Simulation summary

compound  symmetry  method  volume [Å³/atom]  lab value
lithium niobium oxide (Li3NbO4)  C2/m  PBEsol  9  volume 9.48 Å³/atom (300 K, diffraction)